{"compound": "Ag5AuIn2", "space_group": "C222, orthorhombic", "method": "GGA-PBE", "remark": "doubtful: the k-mesh, or the interpolation on it, may be too coarse", "D(E) averaged from about 0.2 eV below to about 0.2 eV above E_F [states/eV per atom]": 0.298}
{"compound": "orthorhombic ZnSiN2", "system": "+0.5% uniaxial strain along [100]", "method": "MACE-MPA-0 (machine-learned potential)", "cell volume per atom [Å³/atom]": 11}
{"compound": "RbFeMo2O8", "space_group": "P-3m1, trigonal", "system": "+3% uniaxial strain along [1-100], other dimensions held", "method": "LDA", "net magnetization [μ_B/atom]": 0.1}
{"compound": "Hf2Zr3N5", "space_group": "I4/mmm, tetragonal", "method": "PET-OMat-S (machine-learned potential)", "formation energy [eV atom⁻¹]": -1.8}
{"compound": "CsRbYTlCl6", "space_group": "F-43m, cubic", "method": "PBE0", "calculated band gap [eV]": 5.7}
{"compound": "Mo3P", "space_group": "I-42m, tetragonal", "system": "+0.8% uniaxial strain along [100]", "method": "GGA-PBEsol", "D(E) averaged from about 0.4 eV below to about 0.4 eV above E_F [states/eV per atom]": 0.688, "E_strain [meV per atom]": 0.743, "σ (uniaxial, tension positive) [GPa]": 2.038}
{"compound": "Li2Sn5", "space_group": "P4/mbm, tetragonal", "measured": "volume = 23.56 Å³/atom (diffraction)", "method": "r²SCAN", "cell volume per atom [Å³/atom]": 23}
{"compound": "GeSi3", "space_group": "Fmm2, orthorhombic", "system": "-1.5% uniaxial strain along [001], other dimensions held", "measured": "Si0.75Ge0.25 (diamond-type random alloy, Fd-3m): highest zone-centre phonon = 502 cm⁻¹ (film, 300 K, Raman scattering)", "method": "SevenNet-l3i5 (machine-learned potential)", "remark": "without LO-TO splitting", "highest phonon wavenumber at q = 0 (without LO–TO splitting) [cm-1]": 437}